barium hafnium zirconium oxide Ba2HfZrO6 (Fm-3m); RS-DDH; calculated smallest valence-to-conduction band gap at the same k-point 5.287 eV
Cd2Hg2Mg2S5Te (C2); HISS; calculated smallest valence-to-conduction band gap at the same k-point 2.026 eV
strontium iridium hydride Sr2IrH5 (I4mm); HSE06; calculated smallest valence-to-conduction band gap at the same k-point 1.230 eV
AsBaFMg (P4/nmm); SCAN; calculated smallest valence-to-conduction band gap at the same k-point 1.913 eV
BN (Fmm2), at 2 GPa; evGW0@r2SCAN; calculated smallest valence-to-conduction band gap at the same k-point 6.618 eV; vs expt.: BN (hexagonal (layered), P63/mmc): smallest direct gap 6.42 eV (film, 300 K, photocurrent excitation spectroscopy)
Al3BN4 (P-43m), +1% biaxial strain in the (110) plane, other dimensions held; HSE06; calculated smallest valence-to-conduction band gap at the same k-point 4.544 eV
rubidium cadmium bismuth iodide RbCdBiI6 (P312), at 4.5 GPa; LDA; calculated smallest valence-to-conduction band gap at the same k-point 2.290 eV
BeHg4SSe4 (R3m); HSE06; calculated smallest valence-to-conduction band gap at the same k-point 0.311 eV; hole effective mass (harmonic mean over directions) 0.102 m0
Na7O6Sb (R3); evGW0@r2SCAN; calculated smallest valence-to-conduction band gap at the same k-point 4.597 eV
cubic Na3Sb (Fm-3m), +1.5% biaxial strain in the (001) plane; PBEsol; calculated smallest valence-to-conduction band gap at the same k-point 0.447 eV; vs expt.: Na3Sb (hexagonal, Na3As type, P63/mmc): band gap 1.1 eV (n-type)
yttrium indium aluminum nitride YInAl2N4 (I-4), +4.5% biaxial strain in the (001) plane, other dimensions held; B3PW91; calculated smallest valence-to-conduction band gap at the same k-point 3.065 eV; strain energy 54.62 meV/atom; average in-plane stress (tensile positive) 13.66 GPa
indium gallium aluminum phosphide In2GaAlP4 (Cm); evGW0@PBEsol; calculated smallest valence-to-conduction band gap at the same k-point 1.898 eV
trigonal Bi2Ge2Te5; optB88-vdW; calculated smallest valence-to-conduction band gap at the same k-point 0.726 eV
magnesium selenide MgSe (P4_2/mnm), +1.6% biaxial strain in the (100) plane, other dimensions held; GW (G₀W₀@HSE06); calculated smallest valence-to-conduction band gap at the same k-point 4.410 eV; vs expt.: unstrained MgSe (zincblende, F-43m): band gap 4.0 eV
Al4AsNP2 (Pmm2), -1% uniaxial strain along [001]; HISS+SOC; calculated smallest valence-to-conduction band gap at the same k-point 1.936 eV
rubidium zinc antimonide RbZnSb (P6_3/mmc), on the lattice of KZnSb; HSE06; calculated smallest valence-to-conduction band gap at the same k-point 1.333 eV
BrCl3CsMgRb (I4mm), +1% biaxial strain in the (001) plane; DD-r2SCANH; calculated smallest valence-to-conduction band gap at the same k-point 7.878 eV
calcium mercury zinc sulfide Ca2HgZnS4 (R3m); DD-PBE0; calculated smallest valence-to-conduction band gap at the same k-point 2.361 eV
delafossite CuGaO2 (R-3m); r2SCANh; calculated smallest valence-to-conduction band gap at the same k-point 3.293 eV; vs expt.: CuGaO2 (Pna21): band gap 1.47 eV (powder, diffuse reflectance absorption edge)
Ge5N8Si (F-43m), -1.5% biaxial strain in the (111) plane; HSE12s; calculated smallest valence-to-conduction band gap at the same k-point 3.492 eV
magnesium cadmium telluride MgCdTe2 (R3m); HSE06; calculated smallest valence-to-conduction band gap at the same k-point 2.158 eV
barium lutetium oxide Ba2Lu2O5 (P4/mmm), +1.5% biaxial strain in the (001) plane; HSE06; calculated smallest valence-to-conduction band gap at the same k-point 3.433 eV
AgCd2InS4 (I-42m), at 1.5 GPa; r2SCAN+rVV10; calculated smallest valence-to-conduction band gap at the same k-point 1.120 eV
gallium aluminum antimonide GaAl2Sb3 (P3m1), at 2 GPa; evGW0@r2SCAN; calculated smallest valence-to-conduction band gap at the same k-point 1.549 eV
Ge7S5SeTe (R3m); PBEsol; calculated smallest valence-to-conduction band gap at the same k-point 0.300 eV
monoclinic Cu2S3Si (Cc), +5.4% shear strain between [010] and [100]; HSE06; calculated smallest valence-to-conduction band gap at the same k-point 2.490 eV; strain energy 6.217 meV/atom; σ_shear 2.060 GPa; vs expt.: unstrained Cu2S3Si (Cc): band gap 2.56 eV (powder)
MgAg2SnTe4 (I-4); LAK; calculated smallest valence-to-conduction band gap at the same k-point 0.836 eV
BrGa2IS2 (Pmm2); HSE06+D3(BJ); calculated smallest valence-to-conduction band gap at the same k-point 1.755 eV; arithmetic mean of the Voigt and Reuss shear moduli 21.42 GPa; Hill Young's modulus EH 52.33 GPa; νH 0.222
gallium indium nitride Ga5In3N8 (P3m1); r2SCAN+rVV10; calculated smallest valence-to-conduction band gap at the same k-point 0.670 eV
Ba3P2Sb2SrZn2 (Pm); r2SCAN; calculated smallest valence-to-conduction band gap at the same k-point 0.776 eV
AlAs5BGa3 (R3m); HISS; calculated smallest valence-to-conduction band gap at the same k-point 1.048 eV
anatase TiO2 (I41/amd), +3% shear strain between [001] and [100]; HSE06; calculated smallest valence-to-conduction band gap at the same k-point 3.967 eV; vs expt.: unstrained TiO2 (anatase, I41/amd): smallest direct gap 3.98 eV (experiment quoted from earlier work)